1. cubic TiO₂ (No. 225): r2SCAN computed lowest direct band-gap energy E_dir 2.259 eV [measured: TiO2 (anatase, I41/amd): smallest direct gap 3.98 eV (experiment quoted from earlier work)]
2. GeSb₂SeTe₃, two-dimensional structure, +1% in-plane biaxial strain: PBEsol (remark: doubtful: the gap is so narrow that the bands may be crossed or inverted) computed lowest direct band-gap energy E_dir 0.410 eV
3. Sc2TaNbO8 (P2), +4.5% shear strain between [010] and [100]: r2SCAN computed lowest direct band-gap energy E_dir 4.198 eV
4. GaAl2N3 (I-4m2): HSE06@PBE computed lowest direct band-gap energy E_dir 4.575 eV [measured: GaAl2N3 (alloy, P63mc): band gap 4.87 eV (film, optical transmittance and reflectance)]